Simulation summary

stannic oxide (P3_221) by PBEsol (remark: doubtful) => orientationally averaged effective hole mass (harmonic average) 3.907 m_e
Ba2ScNbO6 (P4/mmm), +2% uniaxial strain along [110] by revTPSS (remark: doubtful) => orientationally averaged effective hole mass (harmonic average) 1.590 m_e
Na2CO3 (C2/m), +1% biaxial strain in the (010) plane by r²SCAN (remark: doubtful) => orientationally averaged effective hole mass (harmonic average) 2.957 m_e
ordered Na0.5Li0.5TaO3 (R3) by PBE => orientationally averaged effective hole mass (harmonic average) 2.671 m_e, Hill shear modulus 71.65 GPa, Hill-averaged Young's modulus 175.6 GPa, elastic stiffness coefficient c11 204.6 GPa, elastic stiffness coefficient c12 41.16 GPa
rhombohedral perovskite BiAlO3, -0.75% equibiaxial strain in (0001) by PBEsol => orientationally averaged effective hole mass (harmonic average) 1.594 m_e, E_strained − E_unstrained 1.792 meV/atom, mean in-plane normal stress in the tension-positive convention -3.135 GPa
GaY2BN4 (Cm) by PBE (remark: doubtful) => orientationally averaged effective hole mass (harmonic average) 1.474 m_e
calcium bromide chloride (P2/m), -2.4% equibiaxial strain in (001) by rSCAN (remark: doubtful) => orientationally averaged effective hole mass (harmonic average) 1.608 m_e
BaSrF2Cl2 (Imma), -1% uniaxial strain along [010] by PBE => orientationally averaged effective hole mass (harmonic average) 1.863 m_e, E_strained − E_unstrained 0.420 meV/atom, uniaxial stress σ (positive in tension) -0.514 GPa
KSrCO3F (P-6m2) by r²SCAN (remark: doubtful) => orientationally averaged effective hole mass (harmonic average) 1.928 m_e
Pb3Zr2TiO9 (Amm2), -1.5% equibiaxial strain in (100) by PBE => orientationally averaged effective hole mass (harmonic average) 0.601 m_e, E_strained − E_unstrained 3.586 meV/atom, mean in-plane normal stress in the tension-positive convention -2.864 GPa
BiBr3 (P6322) by rev-vdW-DF2 => orientationally averaged effective hole mass (harmonic average) 3.585 m_e
AlBN2 (Pmm2), under an applied pressure of 6 GPa by r²SCAN => orientationally averaged effective hole mass (harmonic average) 1.202 m_e
tantalum(V) oxide (Cmmm), ε = +1.5% along [010], all other strain components zero by PBEsol => orientationally averaged effective hole mass (harmonic average) 2.222 m_e, E_strained − E_unstrained 3.347 meV/atom, uniaxial stress σ (positive in tension) 5.559 GPa
aluminum orthophosphate (I-4), -2.25% (001) biaxial strain, out-of-plane dimension fixed by r²SCAN (remark: doubtful) => orientationally averaged effective hole mass (harmonic average) 6.290 m_e
ordered Sn0.5Si0.25Ge0.25O2 (Immm) by r²SCAN => orientationally averaged effective hole mass (harmonic average) 1.427 m_e
ordered Mg0.5Zn0.5O (R3m), +1.2% equibiaxial strain in (0001) by LDA (remark: doubtful) => orientationally averaged effective hole mass (harmonic average) 0.722 m_e
tellurium dibromide (P4_2/mnm), under an applied pressure of 2 GPa by r2SCAN+D3(BJ) => orientationally averaged effective hole mass (harmonic average) 0.494 m_e
ordered Si0.25Ge0.75O2 (Immm) by PBEsol => orientationally averaged effective hole mass (harmonic average) 1.258 m_e
yttrium niobate (P-4m2) by r²SCAN (remark: doubtful) => orientationally averaged effective hole mass (harmonic average) 1.379 m_e
NaSr2O6Br (Fm-3m), on the lattice of NaSr2O6I by PBE (remark: doubtful) => orientationally averaged effective hole mass (harmonic average) 1.563 m_e
alpha-germanium monosulfide, +3.6% equibiaxial strain in (100) by LDA => orientationally averaged effective hole mass (harmonic average) 0.439 m_e, E_strained − E_unstrained 15.72 meV/atom, mean in-plane normal stress in the tension-positive convention 3.530 GPa [experimental value: unstrained GeS (orthorhombic layered, Pnma): hole mass = 1.59 m_e (along b, 77 K, ARPES)]
ScTaO4 (P-4m2) by PBEsol => orientationally averaged effective hole mass (harmonic average) 1.230 m_e
wurtzite gallium(III) nitride (P6_3mc), +1% uniaxial deformation along [11-20] by PW91 => orientationally averaged effective hole mass (harmonic average) 0.414 m_e [experimental value: unstrained GaN (P63mc): hole mass = 0.6 m_e (density-of-states)]
elpasolite-type Cs2AgInF6, +3% uniaxial deformation along [001] by PBE (remark: doubtful) => orientationally averaged effective hole mass (harmonic average) 1.873 m_e